Q: What does r2SCAN meta-GGA give for a (010)-oriented NbTa2Sc3C6 surface (C2/m) (4.8 Å thick layer)?
A: The WF is 3.91 eV.

Task: estimate the r2SCAN+D3(BJ) result for a 2D form of GaInSe3 (P21/m) (N = 4 layers).
Answer: average electron effective mass 0.29 m_0

Task: estimate the OFR2 result for a neutral hydrogen interstitial in MoTi2ZrN2 (P2/m) (24-atom supercell, elemental reference states) (remark: doubtful: it includes the strain energy of another functional's geometry).
Answer: ΔEf -0.45 eV

Task: estimate the HSE06 hybrid DFT result for a (110)-oriented In4AgRh5 surface (P4/mmm) (9.0 Å thick layer) (remark: doubtful: it includes the strain energy of another functional's geometry).
Answer: surface energy γ 1.42 J/m²

Task: estimate the mBJ result for chalcopyrite silver indium ditelluride.
Answer: calculated electronic band gap 0.93 eV
Experiment gives AgInTe2 (I-42d) a band gap of 1.04 eV.

Task: estimate the r2SCAN meta-GGA result for a (10-10)-oriented Ni2YMgSi2 surface (P-3m1) (7.0 Å thick layer).
Answer: mean density of states in a window of roughly ±0.2 eV centred on EF 0.533 states/eV per atom

Q: What does r2SCAN meta-GGA give for a neutral missing cadmium atom (site 3 of 3) in Zn3Cd3S4Te2 (Cm) (36-atom supercell, elemental reference states)?
A: The ΔEf is 3.34 eV.

Q: What does HSE06 hybrid DFT give for a (110)-oriented MgCa5 surface (P4/mmm) (5.6 Å thick layer)?
A: The calculated electronic band gap is 0.00 eV.

Q: What does DFT-LDA give for a sulfur dopant on an oxygen site (3-fold site) in beta-zinc molybdenum oxide (on 1 of 32 sublattice sites)?
A: The calculated largest gap near EF is 1.303 eV and the calculated electronic gap between occupied and empty levels is 1.303 eV.
Measurements on undoped ZnMoO4 (wolframite, P2/c) find a band gap of 3.22 eV.

Q: What does SevenNet-0 (machine-learned potential) give for In2Cu3 (P-3m1)?
A: The E_f is 0.04 eV per atom.

Q: What does r2SCAN+D3(BJ)-ATM give for Ba2In2O5 (C2/m)?
A: The E_f is -2.29 eV per atom.

Task: estimate the r2SCAN+SOC result for Ru4WTi5 (P4/mmm).
Answer: calculated electronic band gap 0.00 eV

Task: estimate the r2SCAN meta-GGA result for Sn2GeSi5 (P3m1).
Answer: calculated electronic gap between occupied and empty levels 0.000 eV

Q: What does r2SCAN meta-GGA give for a zirconium dopant on a thorium site (8-fold site) in Pb3Th5 (P63/mcm) (on 1 of 20 sublattice sites)?
A: The unit-cell edge length a is 9.504 Å, the c-axis lattice parameter is 6.489 Å, the average distance from the dopant site to its 8 nearest neighbors is 3.252 Å and the relative change in volume per atom is -1.450 %.

Q: What does HSE06 hybrid DFT give for a (110)-oriented Al4Sc5La surface (P4/mmm) (9.5 Å thick layer) (remark: doubtful: it includes the strain energy of another functional's geometry)?
A: The surface energy γ is 1.24 J/m².

Task: estimate the GGA-PBEsol result for a (101)-oriented TlSe-type thallium indium telluride surface (I4/mcm) (8.1 Å thick layer).
Answer: calculated minimum direct energy gap 1.055 eV

Q: What does GGA-PBEsol give for a neutral missing magnesium atom (next to 2 Ag, 8 Ca and 4 Mg) in AgMg2Ca3 (C2/m) (36-atom supercell, elemental reference states)?
A: The ΔEf is 0.70 eV.

Task: estimate the GGA-PBEsol result for the (001) surface of Mg5Rh4Ga2 (P-1) (22.4 Å film).
Answer: surface energy γ 1.73 J/m²

Q: What does r2SCAN+SOC give for a (110)-oriented SnAu2Mg surface (Fm-3m) (9.5 Å thick layer) (remark: doubtful: it includes the strain energy of another functional's geometry)?
A: The surface energy γ is 0.56 J/m².

Task: estimate the HSE06 hybrid DFT result for a (0001)-oriented Mo3CsS3 surface (P63/m) (8.8 Å thick layer).
Answer: E_vac − E_CBM 3.92 eV

Task: estimate the r2SCAN meta-GGA result for neutral antisite bismuth on the arsenic sublattice in Y3As2Bi (P-3m1) (supercell of 24 atoms).
Answer: average outward movement of the atoms coordinating the defect site 0.104 Å and maximum host-atom displacement Δr_max 0.112 Å

Task: estimate the r2SCAN meta-GGA result for an iron dopant on an aluminum site in delafossite copper aluminum dioxide (R-3m) (on 1 of 16 sublattice sites).
Answer: total magnetic moment per cell 5 Bohr magnetons and maximum atom-resolved spin moment 4.000 Bohr magnetons

Q: What does HISS give for the (100) surface of Fe4Pt4Ni (I4/mmm) (16.1 Å film)?
A: The WF is 4.32 eV.

Q: What does HSE06 hybrid DFT give for a neutral missing oxygen atom (site 7 of 7) in Ta2ThO7 (P-1) (40-atom supercell, elemental reference states) (remark: doubtful: it includes the strain energy of another functional's geometry)?
A: The ΔEf is 5.46 eV.

Q: What does GGA-PBEsol give for Ga substituting for V in CaPd3V4O12 (Im-3) (1 in 8)?
A: The mean density of states in a window of roughly ±0.4 eV centred on EF is 0.466 states/eV per atom, the near-EF spin polarization is 41.28 %, the total magnetic moment per cell is 5.752 Bohr magnetons and the maximum atom-resolved spin moment is 0.803 Bohr magnetons.

Task: estimate the BEEF-vdW result for Si substituting for C in Hf4GaGeC2 (P-6m2) (1 in 8).
Answer: mean density of states in a window of roughly ±0.4 eV centred on EF 0.349 states/eV per atom

Q: What does optB88-vdW give for a (110)-oriented Bi2In2Au3 surface (C2/m) (4.1 Å thick layer) (remark: doubtful: the cells may differ in a second way, such as a distortion that only some of them made, so their differences needn't come from the stated change)?
A: The WF is 4.33 eV.

Q: What does TASK give for a (001)-oriented pyrite-type SiN2 surface (11.1 Å thick layer)?
A: The VBM depth below vacuum is 5.87 eV.

Task: estimate the GGA-PBEsol result for a (11-20)-oriented rhombohedral lanthanum cobalt manganese oxide surface (5.5 Å thick layer).
Answer: surface energy γ 1.09 J/m²

Task: estimate the GGA-PBEsol result for Cd substituting for In in In2Si2O7 (Fd-3m) (1 in 8).
Answer: total magnetic moment per cell 1 Bohr magnetons and maximum atom-resolved spin moment 0.092 Bohr magnetons

Q: What does HSE06 hybrid DFT give for Ta4Zr (I4/m)?
A: The mean density of states in a window of roughly ±0.4 eV centred on EF is 1.067 states/eV per atom.

Q: What does r2SCAN+D3(BJ)-ATM give for tavorite LiPVO4F?
A: The maximum atom-resolved spin moment is 1.659 Bohr magnetons.